Computed values

* CrTe₄V (P2/m, No. 10): rev-vdW-DF2 volume 25.2 Å³/atom
* rhombohedral GeSe (R3m, No. 160): PET-OMat-S (machine-learned potential) volume 23.9 Å³/atom; vs experiment: GeSe (Pnma): volume 22.57 Å³/atom (diffraction)
* Mo₂N₃V (P6̄, No. 174): PET-OMat-S (machine-learned potential) volume 10.3 Å³/atom
* MnPtNi2 (Pmmm): SevenNet-l3i5 (machine-learned potential) (remark: not the ground state) volume 12.5 Å³/atom
* CoNiSi₂Ti₂ (P2₁/m, No. 11): DFT (PBE) volume 13.1 Å³/atom
* As₆BGa₅ (P3m1, No. 156): PET-OMat-S (machine-learned potential) volume 22.1 Å³/atom
* Au₃Cu₃Sn₂ (Pmm2, No. 25): MACE-MPA-0 (machine-learned potential) (remark: doubtful: it relaxed to a cell whose proportions differ from the given one's by over 8%) volume 17.8 Å³/atom
* ordered InSe₀.₅S₀.₅ (P6̄m2, No. 187), ordered P6̄m2 structure with 33% unlike-atom pairs: MACE-MPA-0+D3(BJ) (machine-learned potential) volume 28.7 Å³/atom
* ordered Mg₀.₅Zn₀.₅ (P6̄m2, No. 187): r2SCAN meta-GGA volume 17.9 Å³/atom
* MoNbS₃ (P2₁/m, No. 11): GFN1-xTB (tight binding) volume 17.2 Å³/atom
* As₃H₂NaO₉ (P1̄, No. 2), biaxially strained by -0.5% in the (001) plane: DFT (PBEsol) volume 11.6 Å³/atom; vs experiment: unstrained As3H2NaO9 (P-1): volume 11.56 Å³/atom (diffraction)
* Mg₃Sc (P6₃/mmc, No. 194): PET-MAD-S 1.6 (machine-learned potential) volume 25.8 Å³/atom
* CdCuIP (Pmm2, No. 25), under 1 GPa: DFT (PBEsol) volume 24.9 Å³/atom
* cubic AlLaO₃ (Pm3̄m, No. 221), uniaxial [111] strain of -3%: DFT (PBE) volume 10.9 Å³/atom; vs experiment: unstrained AlLaO3 (Pm-3m): volume 11.08 Å³/atom (diffraction)
* ordered Sc₀.₇₅Ga₀.₂₅N (Cmmm, No. 65): DFT (PBEsol) volume 10.8 Å³/atom
* YNbSi2 (Pmn21): PET-MAD-S 1.6 (machine-learned potential) volume 18.0 Å³/atom
* AlAs₂In₂P (Cm, No. 8): DFT (PBE) volume 26.3 Å³/atom
* Si₄TaW (Cmmm, No. 65), uniaxial [001] strain of -2.25%: r2SCAN meta-GGA volume 13.7 Å³/atom
* LaAgTi2O6 (P4/mmm), +1.2% biaxial strain in the (001) plane: DFT (PBE) volume 12.1 Å³/atom
* Hf₂NbO₈V (Cmm2, No. 35): DFT (PBEsol) volume 11.6 Å³/atom
* ordered Ta₀.₅Nb₀.₅Co₂ (R3̄m, No. 166), biaxially strained by +4.5% in the (0001) plane: MACE-MPA-0 (machine-learned potential) volume 13.4 Å³/atom
* ordered AlP₀.₅As₀.₅ (P4̄m2, No. 115): SevenNet-l3i5 (machine-learned potential) volume 22.0 Å³/atom
* Si (C2/m, No. 12), biaxially strained by +0.8% in the (001) plane: modified Tersoff (force field) volume 21.2 Å³/atom; vs experiment: unstrained Si (Fd-3m): volume 20.02 Å³/atom (300 K, diffraction)
* HT-clinoenstatite MgO₃Si: DFT (PBE) volume 11.1 Å³/atom; vs experiment: MgO3Si (Pbca): volume 10.41 Å³/atom (diffraction)
* ordered W₀.₂₅Mo₀.₇₅ (C2/m, No. 12): EAM (force field) volume 15.8 Å³/atom
* CuO₂Sn (P4mm, No. 99): rev-vdW-DF2 volume 15.5 Å³/atom
* 1T-SnSe2 (P-3m1), +1% biaxial strain in the (0001) plane: DFT-LDA volume 24.8 Å³/atom; vs experiment: unstrained SnSe2 (P-3m1): volume 25.73 Å³/atom (diffraction)
* kesterite Cu2ZnSnSe4 (I-4), +0.75% biaxial strain in the (001) plane: DFT (PBEsol) volume 22.8 Å³/atom; vs experiment: unstrained Cu2ZnSnSe4 (I-42m): volume 22.93 Å³/atom (diffraction)
* MgCdZnO3 (P21), +1.5% biaxial strain in the (001) plane: MACE-MPA-0+D3(BJ) (machine-learned potential) volume 13.3 Å³/atom
* Pt₃Si₄W (Pm, No. 6): r2SCAN+rVV10 volume 14.9 Å³/atom
* ordered PbS₀.₅Se₀.₅ (R3̄m, No. 166): TPSS volume 28.2 Å³/atom
* monoclinic Ba₂BiO₆Ta: r2SCAN+D3(BJ)-ATM volume 15.7 Å³/atom